Computed values

According to r2SCAN+rVV10, AuSrBa (C2/m) has a layer spacing in the crystal of 7.30 Å and a shortest contact between layers of 4.58 Å. At the HSE06 level, a NbCu3SeS3(11-20) slab (R3m) (terminated by a half layer of Cu2S2 over CuNbSeS, from the bulk band edges) shows an ionization energy of 5.4 eV. According to HSE06, a Hf3Ba8Sb4O24(112) slab (I4/mmm) (terminated by a half layer of Sb over Ba4O12, from the bulk band edges) has an electron affinity of 0.7 eV. At the DD-RSH-CAM level, the O vacancy (V_O) in Zr3GeO8 (I-42m) (8i site at (0.21, 0.21, 0.41)) shows a transition level above valence band (+2/0) of 3.85 eV, a transition level below conduction band (+2/0) of 2.89 eV, a transition level above valence band (0/-1) of 5.84 eV and a transition level below conduction band (0/-1) of 0.90 eV. At the r2SCAN level, an InZnYb(0001) slab (P63/mmc) (terminated by a half layer of Yb over ZnIn) shows an outer atoms move out from slab middle (Yb) of -0.24 Å. According to r2SCAN with HSE06 band edges, a C dopant on a P site (C_P) in iridium diphosphide (P21/c) (site 4e, (x, y, z) = (0.17, 0.12, 0.81), μ limit with the lowest defect E_form) has a formation energy with Fermi level in mid gap of 2.52 eV. According to r2SCAN, a Cl–vacancy defect pair (Cl_O–V_Zr) in monoclinic zirconia (P21/c) (remark: Cl_O–v_Zr can rearrange into a lower defect; the host may rearrange around v_Zr(-2); v_Zr can rearrange into a lower defect) has a binding energy (positive if they attract) (Cl_O(+1) + v_Zr(-2) → Cl_O–v_Zr(-1)) of 3.22 eV. According to HSE06, interstitial Ni in rhombohedral BaTiO3 (R3m) (remark: further charges may be stable) has a zero phonon line (hole capture at charge +1) of 2.80 eV, a relaxation energy (hole capture at charge +1) of 1.54 eV, a mean phonon energy (hole capture at charge +1) of 62 meV, a lower bound on the Huang Rhys factor (hole capture at charge +1) of 24.7, a classical barrier to nonradiative capture (hole capture at charge +1) of 0.26 eV and an emission peak if radiative (hole capture at charge +1) of 1.26 eV. According to r2SCAN, the (210) surface of cubic SrTiO3 (Pm-3m) (ending in half a plane of SrO over TiO2) has a surface energy of 1.3 J/m2. According to r2SCAN, B2 WMo (Pm-3m) has a volume of 16 Å³/atom. According to r2SCAN, a tetragonal Cu3YBa2O6(102) slab (P4/mmm) (terminated by O over CuO (out of CuO2) and Ba, from the bulk band edges) has an ionization energy of 4.1 eV. At the r2SCAN with HSE06 band edges level, the Sn vacancy (V_Sn) in langasite-type SnGa5La3O14 (remark: By its imaginary polar vibration the perfect crystal would distort at 0 K, and these numbers are for the undistorted form) shows a transition level above valence band (+1/0) of 1.32 eV, a transition level below conduction band (+1/0) of 3.86 eV, a transition level above valence band (0/-1) of 1.67 eV and a transition level below conduction band (0/-1) of 3.50 eV. At the r2SCAN with HSE06 band edges level, a native O interstitial (O_i) in tungsten trioxide (P21/c) (growth conditions most conducive to defect formation) shows a formation energy with Fermi level in mid gap of 2.71 eV. At the r2SCAN level, an Al3PdRhNiZr3(11-20) slab (P-6) (terminated by 2 Al over NiRhPd and, on the other side, terminated by Al over Zr) shows a mean surface energy of 1.95 J/m² and a mean tensile surface stress averaged over directions of 1.4 N/m. According to r2SCAN with HSE06 band edges, a Mn dopant on a Zn site (Mn_Zn) in Ga3ZnON3 (P1) (site 1a: 0.49 0.5 0.5) has an emission width at 300 K (hole capture at charge 0) of 0.46 eV. At the HSE06 level, Ti on Hf's site next to a vacancy of O in HfO2 (Pca21) shows a net spin moment (charge +2) of 0 μB, a net spin moment (charge +1) of 1 μB, a net spin moment (charge -1) of 1 μB, a net spin moment (charge -2) of 2 μB and a net spin moment (charge -4) of 2 μB. According to r2SCAN+U+rVV10, MnF4 (Cmce) has a volume of 11 Å³/atom. At the r2SCAN level, a Rh3CaB2(10-10) slab (P6/mmm) (terminated by B over 2 Rh) shows a work function of 5.2 eV. According to HSE06, a random alloy of Sc0.75Al1.25O3 (R-3c) has a theoretical band gap of 6.3 eV. Measurements on Zn2V2O7 (C2/m) find a volume of 12.71 Å³/atom (diffraction). According to r2SCAN, alpha-zinc pyrovanadate has a volume of 13 Å³/atom. At the HSE06 level, a CaBiO5P(100) slab (P-1) (terminated by BiO2 over O, from the bulk band edges) shows an electron affinity of 1.7 eV. At the r2SCAN+rVV10 level, the (0001) surface of Sn3Te2Se (P-3m1) (ending in half a plane of Sn over Te, Sn and Se) shows an outer atoms move out from slab middle (Sn) of -0.32 Å. According to r2SCAN, a PdGdSb(10-10) slab (P63mc) (terminated by PdSb over 2 Gd) has a tensile surface stress averaged over directions of 1.0 N/m. According to r2SCAN+rVV10, strontium tetrachloroaluminate (P2/c) has a nearest neighbours (Al–Cl) of 2.15 Å and a nearest neighbours (Sr–Cl) of 3.00 Å.